PET-OMat-S (machine-learned potential) predicts that CuSn3 in P6_3/mmc, #194 has an atomic volume of 25 Å³ per atom. DFT-PBE gives Dy3V4Ni9C2 in P6/mmm, #191 (remark: 4f levels left out) a computed gap between occupied and unoccupied bands at the sampled k-points (may overestimate the band gap, reported as 0 below 0.1 eV) of 0.00 eV. rev-vdW-DF2 gives GeBiSbTe4 in R3m, #160 (+2.4% strain along the [1-100] axis, no transverse cell relaxation) an average nearest-neighbor distance of 3.031 angstrom, a shortest bond length from Bi to its first coordination sphere of 3.098 angstrom and a longest Bi bond length in the first coordination shell of 3.249 angstrom. SevenNet-0 (machine-learned potential) gives Sc4AgPb in P-6m2, #187 a GH of 8.49 GPa, an E_Hill of 24.49 GPa, a c11 of 84.91 GPa, a c12 of 79.09 GPa, a c13 of 48.24 GPa and a c33 of 109.5 GPa. DFT-PBE predicts that LaYGa2O6 in R32, #155 (pressurized to 5 GPa) (remark: doubtful) has a hole effective mass (harmonic mean over directions) of 1.661 m₀. DFT-PBE gives Pt in Fm-3m a Γ-point frequency of the computational cell's topmost phonon branch of 180.5 cm⁻¹. DFT (LDA) gives demicheleite-(Br) (bismuth sulfide bromide) in Pnma, #62 (remark: doubtful) a hole effective mass (harmonic mean over directions) of 0.894 m₀. PBE+D3(BJ) predicts that Al3B3N4As2 in P3m1, #156 (remark: doubtful: the cell may not be fully relaxed) has a density of 2.700 g/cc and a unit cell dimension c of 26.79 angstrom. HSEsol gives Tl4Ga4SSe7 in Pm a computed smallest valence-to-conduction band gap at the same k-point of 0.497 eV. LAK gives Ba3HfO5 in I4/mcm, #140 a computed smallest valence-to-conduction band gap at the same k-point of 3.197 eV. DFT (LDA) gives β-InGaO3 (pressurized to 2.5 GPa) a CBM effective mass of 0.19 m₀. LAK gives VTaO4 in I4_1md, #109 (remark: doubtful: it includes the strain energy of another functional's geometry) a formation energy of -3.1 eV per atom. In experiments on Bi (R-3m), the density is 9.747 g/cm³ (at STP). DFT-PBE predicts that simple cubic bismuth has a density of 9.863 g/cc, an average nearest-neighbor distance of 3.277 angstrom, a length of lattice vector a of 3.277 angstrom and a minimum pair distance r_min around Bi sites of 3.277 angstrom. rev-vdW-DF2 predicts that SrPbPI in R3m, #160 has a CBM effective mass of 0.35 m₀. Measurements on TiSi (Pnma) find a Young's modulus of 214.84 GPa. DFT (r2SCAN) predicts that titanium monosilicide (TiSi) in P6_3/mmc, #194 has a mean Fermi speed of 3.901 10⁵ m/s, a GH of 48.16 GPa, an E_Hill of 126.9 GPa, a total energy with respect to the Pnma structure of 390.7 meV/atom and a Poisson's ratio (Hill) of 0.317. MACE-MPA-0 (machine-learned potential) predicts that SnHgSeTe in Pmm2 (-3% uniaxial strain along [001]) has a strain energy per atom of 1.330 meV/atom and a uniaxial normal stress (compression negative) of -0.463 GPa. rVV10 predicts that Hf3ZrS8 in P-3m1, #164 has a hole effective mass (harmonic mean over directions) of 0.699 m₀. DFT (LDA) predicts that a 2D form of vanadium disulfide (VS2) (+3% in-plane uniaxial strain perpendicular to the shortest lattice vector) has a work function of 6.2 eV. DFT (r2SCAN) predicts that nickel titanium (TiNi) in Pm-3m, #221 (at the lattice parameters of TiPt) has a N(E) within ~0.2 eV of EF of 1.632 states/eV per atom, a mean Fermi speed of 2.445 10⁵ m/s, a spin polarization P close to the Fermi level of 33.47 % and a largest local magnetic moment (spin contribution) of 0.536 Bohr magnetons. DFT-PBE predicts that MoOS in F-43m has a density of 5.671 g/cc, an average nearest-neighbor distance of 2.392 angstrom, a length of lattice vector a of 5.525 angstrom and a Mo-site bond length averaged over the 8 nearest neighbours of 2.392 angstrom. DFT (LDA) predicts that a 2D form of carbon (C) (uniaxial Δa/a0 = +1.5%, with a the shortest lattice vector) has a lowest optical-branch frequency at the BZ center (negative for an imaginary mode) of 894.9 cm⁻¹. In the lab, SiC (β, cubic, F-43m) shows a formation enthalpy of -65.3 kJ/mol (298 K). LAK gives 2H-silicon carbide in P6_3mc, #186 (initial structure: wurtzite) (remark: doubtful: it includes the strain energy of another functional's geometry) a formation energy of -0.3 eV per atom. In the lab, CoTi (Pm-3m) shows a shear modulus of 54 GPa, a Young's modulus of 143 GPa, a C11 of 203 GPa (rectangular parallelepiped resonance) and a C12 of 129 GPa (rectangular parallelepiped resonance). DFT-PBE predicts that CoTi in Pm-3m, #221 has a N(E) within ~0.2 eV of EF of 1.412 states/eV per atom, a mean Fermi speed of 3.131 10⁵ m/s, a GH of 66.72 GPa, an E_Hill of 176.8 GPa, a c11 of 258.2 GPa and a c12 of 122.8 GPa. SevenNet-0+D3(BJ) (machine-learned potential) predicts that ZnIn2S2Se2 in Cmm2 has an atomic volume of 25 Å³ per atom. Experiment gives unstrained Sr3P2O8 (R-3m) a volume of 12.76 Å³/atom (diffraction). DFT-PBE gives α-Sr3P2O8 in R-3m (+0.8% biaxial strain in the (0001) plane) an atomic volume of 13 Å³ per atom. DFT (LDA) predicts that Hg3S2Te in P3m1, #156 has a formation energy of -0.3 eV per atom. When CO2 (Pa-3) at ambient pressure is measured, the volume is 14.82 Å³/atom (150 K, diffraction). DFT-PBE predicts that carbon dioxide (CO2) in P4_2/mnm, #136 (pressurized to 4.5 GPa) has an atomic volume of 9 Å³ per atom. DFT-PBEsol predicts that Mg3Si2GeN6 in P31m has a computed Eg of 0.9 eV. In experiments on InN (P63mc), the band gap is 0.7 eV (approximate). HSEsol gives wurtzite InN in P63mc a computed Eg of 0.5 eV. HSEsol predicts that a sheet of SnGe5S3Se3 has a computed smallest valence-to-conduction band gap at the same k-point of 1.635 eV. DFT-PBEsol predicts that MgZn2Te3 in Imm2, #44 has a density of 5.007 g/cc, an average nearest-neighbor distance of 2.654 angstrom, a length of lattice vector a of 4.361 angstrom, a b of 13.15 angstrom, a unit cell dimension c of 6.223 angstrom and a Te-site bond length averaged over the 4 nearest neighbours of 2.685 angstrom. MACE-MPA-0 (machine-learned potential) predicts that RuWO5 in Amm2, #38 (+2.25% shear deformation between [010] and [001]) has a strain energy per atom of 0.437 meV/atom and a shear stress of 0.439 GPa.